DFT results

MgTiZnGa (space group Pmmm) / HISS / calculated energy gap 0.00 eV
Ni5Sb (space group Cmmm) / LAK / calculated energy gap 0.00 eV
Zn2SeCl2 (space group C2/m) / PBEsol+D3(BJ) / calculated energy gap 0.63 eV
tialite (Al2TiO5), under uniaxial strain of +1.2% in the [010] direction / B1WC / calculated energy gap 4.56 eV
Li2H6SO3 (space group Amm2) / DD-PBE0 / calculated energy gap 5.72 eV
cubic HgTe (space group F-43m), +2.4% biaxial (001) strain at constant perpendicular cell length / GGA-PBEsol / calculated energy gap 0.00 eV [observed: unstrained HgTe (zincblende, F-43m): band gap = 0.0 eV (298 K, zero-gap, direct)]
rhombohedral beta-CuCNS / HSE / calculated energy gap 3.44 eV [observed: band gap = 3.6 eV (beta, hexagonal (rhombohedral), powder, UV-visible absorption)]
Ca2BeN2 (space group I4/mmm) / r²SCAN / calculated energy gap 1.47 eV
Ba3Sr (space group P-6m2) / HSE / calculated energy gap 0.00 eV
wurtzite BP (space group P63mc) / vdW-DF3-opt1 / calculated energy gap 0.99 eV [observed: BP (zinc blende, F-43m): band gap = 2.0 eV]
Bi2S3 (space group R-3m) / MN12-SX / calculated energy gap 1.60 eV [observed: Bi2S3 (Pnma): band gap = 1.27 eV]
HgPtCl6 (space group C2/m), under uniaxial strain of -1.5% in the [001] direction / r²SCAN+D3(BJ) / calculated energy gap 1.56 eV
K2AgSbO4 (space group I-4) / r²SCAN / calculated energy gap 1.23 eV
La3Hg2 (space group I4/mmm) / HSE / calculated energy gap 0.00 eV
NaCl-type CdSe, -2.4% biaxial strain parallel to (110) / vdW-DF-cx / calculated energy gap 0.00 eV [observed: unstrained CdSe (phase not stated): band gap = 1.8 eV (300 K, direct; wurtzite or zinc blende not distinguished)]
CdHgZn2Te4 (space group P-42m) / vdW-DF-cx / calculated energy gap 0.49 eV